C18H14F4I2N2S2 (P-1): calculated and measured properties

Volume. Calculations give 12.43 Å³/atom with r²SCAN+rVV10. Experiment gives 13.04 Å³/atom (180 K, diffraction).